Calculated properties

Formula; Space group; Case; Theory; Remark; Result; experiment
orthorhombic NbMo₂Si₆; C222; vanadium substituting for Mo, substitution level 1/8; r2SCAN meta-GGA; -; "lattice parameter a 4.685 Å; cell length b 8.052 Å; lattice parameter c 6.511 Å; mean dopant–neighbour distance over the 10 closest atoms 2.612 Å; change in average atomic volume -0.371 %"; -
orthorhombic NbPtB; Cmcm; C substituting for B (C_B), substitution level 1/10; r2SCAN+D3(BJ); -; substitutional energy 1.72 eV; -
wolframite nickel tungstate; -; -; HSE06 hybrid DFT; not the ground state; "lattice parameter a 4.615 Å; cell length b 5.674 Å; lattice parameter c 4.903 Å; conventional unit cell angle β 89.99 deg"; a = 4.599, b = 5.664, c = 4.91 Å (powder X-ray diffraction, on the paper's own axes)
CrMnNi4; Amm2; -; BEEF-vdW; doubtful: it includes the strain energy of another functional's geometry; formation energy 0.07 eV/atom; -
rhombohedral RbHS (rubidium hydrosulfide); R3m; (112̄0) surface plane, 10.3 Å thick; r2SCAN meta-GGA; -; surface formation energy 0.21 J/m²; -
AcCuTeO6; P312; -; DFT (PBEsol); -; lowest Γ-point phonon frequency excluding acoustic modes (imaginary reported as negative) 99.98 1/cm; -
tetragonal La₅Ga₂Sn; I4/mcm; neutral La vacancy (V_La) (6-fold site), 32-atom simulation cell; r2SCAN meta-GGA; -; "mean radial displacement of the defect's first coordination shell (positive outward) 0.015 Å; maximum change in position of a host atom 0.658 Å"; -
tetragonal ZnSc₂Ni; P4/mmm; -; r2SCAN meta-GGA; -; "lattice parameter a 3.212 Å; lattice parameter c 6.633 Å; crystallographic density D_x 5.194 g cm⁻³; ⟨d_NN⟩ 2.777 Å; average distance d_avg from Zn to the 12 nearest atoms 2.995 Å"; -